Calculations on Ca₈Si₁₉O₄₀F₁₂ (P2) with DFT (r2SCAN) (remark: without LO-TO splitting) yield a highest-frequency Γ mode without LO–TO splitting of 1224 cm-1.

Calculations on Sn6TaOF15 (Cc) with r2SCAN+rVV10 (remark: without LO-TO splitting) yield a highest-frequency Γ mode without LO–TO splitting of 857 cm-1.

With r2SCAN+rVV10, we obtain for Zr₃N₄ (R3̄m) (remark: without LO-TO splitting) a highest-frequency Γ mode without LO–TO splitting of 689 cm-1.

With r2SCAN+rVV10, we obtain for LiAlGeO₄ (R3) (remark: without LO-TO splitting) a highest-frequency Γ mode without LO–TO splitting of 936 cm-1.

With hybrid DFT (HSE06), we obtain for MgC₂O₄ (P2₁/c) (remark: without LO-TO splitting) a highest-frequency Γ mode without LO–TO splitting of 1705 cm-1.

With DFT (r2SCAN), we obtain for BeCN₂ (Pc) (remark: without LO-TO splitting) a highest-frequency Γ mode without LO–TO splitting of 1569 cm-1.

Calculations on RbTlTiO₃ (Cmcm) with DFT (r2SCAN) (remark: without LO-TO splitting) yield a highest-frequency Γ mode without LO–TO splitting of 818 cm-1.

Calculations on CsLiMoO₄ (R3) with r2SCAN+rVV10 (remark: without LO-TO splitting) yield a highest-frequency Γ mode without LO–TO splitting of 945 cm-1. In experiments on CsLiMoO4 (F-43m), the highest zone-centre phonon is 925 cm⁻¹ (single crystal, stimulated Raman scattering).